{"formula": "LiKSO4", "sg": "I-4", "experiment": "LiKSO4 (P63): density = 2.393 g/cm³ (293 K)", "xc": "DFT (PBEsol)", "density [g/cm^3]": 2.141, "average nearest-neighbor distance ⟨d_NN⟩ [Å]": 1.726, "a [Å]": 5.396, "c-axis lattice parameter [Å]": 7.571, "avg. NN distance at the K site (4 neighbors) [Å]": 2.721}
{"formula": "orthorhombic intermetallic Li₃Ag₂Cu", "sg": "No. 38", "case": "biaxial ε_∥ = -3%, (001) plane", "xc": "MACE-MPA-0 (machine-learned potential)", "average volume per atom [Å^3/atom]": 15.3}
{"formula": "antimonselite (Sb₂Se₃)", "case": "applied [001]–[010] shear of +1.5%", "experiment": "unstrained Sb2Se3 (Pnma): smallest direct gap = 1.22 eV", "xc": "DD-RSH-CAM", "calculated minimum direct band gap [eV]": 1.367}
{"formula": "orthorhombic intermetallic ZrTaHf₆", "sg": "No. 38", "xc": "MACE-MPA-0 (machine-learned potential)", "remark": "doubtful: it relaxed to a cell whose proportions differ from the given one's by over 8%", "average volume per atom [Å^3/atom]": 22.1}
{"formula": "rhombohedral KHgN₃O₆", "sg": "No. 146", "xc": "vdW-DF-cx", "Hill shear modulus [GPa]": 10.52, "isotropic Young's modulus in the Voigt–Reuss–Hill (VRH) scheme [GPa]": 28.33, "elastic stiffness constant C11 [GPa]": 47.01, "elastic stiffness constant C12 [GPa]": 25.21, "elastic stiffness constant C13 [GPa]": 24.77}
{"formula": "orthorhombic intermetallic BaAuGa", "sg": "No. 62", "case": "cell parameters taken from CaAuGa", "xc": "DFT (PBEsol)", "density of states N(E) averaged over approximately E_F ± 0.4 eV [states/eV per atom]": 0.466}
{"formula": "tetragonal lutetium scandium gallium nitride Lu₂Sc₃Ga₂N₇", "sg": "No. 107", "xc": "MACE-MPA-0 (machine-learned potential)", "formation energy from the elements [eV atom⁻¹]": -1.33}
{"formula": "C2HgN2", "sg": "I-42d", "experiment": "volume = 20.64 Å³/atom (diffraction)", "xc": "r²SCAN+D3(BJ)", "average volume per atom [Å^3/atom]": 19.9}
{"formula": "trigonal lithium rhodium selenide LiRhSe₂", "sg": "No. 164", "case": "under 4 GPa", "xc": "r2SCAN meta-GGA", "Hill shear modulus [GPa]": 42.62, "isotropic Young's modulus in the Voigt–Reuss–Hill (VRH) scheme [GPa]": 108.9, "elastic stiffness constant C11 [GPa]": 171.9, "elastic stiffness constant C12 [GPa]": 68.46, "elastic stiffness constant C13 [GPa]": 54.29}
{"formula": "orthorhombic tin lead silicide Sn₂Pb₃Si₃", "sg": "No. 38", "case": "biaxial ε_∥ = -0.75%, (001) plane", "xc": "r2SCAN meta-GGA", "remark": "doubtful: the k-mesh, or the interpolation on it, may be too coarse", "density of states N(E) averaged over approximately E_F ± 0.2 eV [states/eV per atom]": 0.115}
{"formula": "triclinic C₈H₆BrN₃O₂", "sg": "No. 2", "case": "under 1 GPa", "xc": "rVV10", "wavenumber of the lowest-lying optical phonon at the Brillouin zone centre (negative if imaginary) [1/cm]": 48.56}
{"formula": "monoclinic Ba₂C₂Br", "sg": "No. 15", "xc": "SevenNet-0 (machine-learned potential)", "remark": "doubtful: it relaxed to a cell whose proportions differ from the given one's by over 8%", "compression modulus [GPa]": 36}